Computed values

Q: What does r2SCAN give for LaZn2 (space group P63/mmc, hexagonal)?
A: The enthalpy of formation is -0.35 eV atom⁻¹.
In experiments on LaZn2 (Imma), the formation enthalpy is -101.1 kJ/mol (powder, 298 K, solution calorimetry in liquid tin).

Task: estimate the r2SCAN result for RbNpWO6 (space group Imma, orthorhombic).
Answer: enthalpy of formation -2.68 eV atom⁻¹

Q: What does r2SCAN give for La2Pt4GaGe3 (space group P-4m2)?
A: The enthalpy of formation is -1.06 eV atom⁻¹.

Q: What does r2SCAN give for LaAuIn (space group P-62m, hexagonal)?
A: The enthalpy of formation is -0.87 eV atom⁻¹.

Q: What does r2SCAN+rVV10 give for TeSe (space group Fm-3m)?
A: The enthalpy of formation is 0.11 eV atom⁻¹.

Task: estimate the r2SCAN result for VFe2Pd6 (space group Fmmm, orthorhombic).
Answer: enthalpy of formation -0.23 eV atom⁻¹

Task: estimate the r2SCAN+rVV10 result for InSnCl3 (space group R3c, rhombohedral).
Answer: enthalpy of formation -1.11 eV atom⁻¹

Task: estimate the r2SCAN result for La11Ni4Ag9 (space group Cmmm, orthorhombic).
Answer: enthalpy of formation -0.27 eV atom⁻¹